DFT results

* rhombohedral LaAlO3 (R-3c), +1% biaxial strain in the (11-20) plane: PBEsol wavenumber of the lowest-lying optical phonon at the Brillouin zone centre (negative if imaginary) -44.38 cm-1, one-third of the trace of the high-frequency dielectric tensor 4.755, long-wavelength refractive index n_∞ averaged over polarisation directions 2.181; vs measured: unstrained LaAlO3 (R-3c): refractive index 2 (at 1240 nm, spectroscopic ellipsometry); unstrained LaAlO3 (perovskite, R-3c): electronic permittivity 4.51 (single crystal, FTIR reflectivity with factorized TO-LO fit)
* silver gallium titanium oxide (AgGaTi2O6) (#123): MACE-MPA-0 (machine-learned potential) wavenumber of the lowest-lying optical phonon at the Brillouin zone centre (negative if imaginary) -199.3 cm-1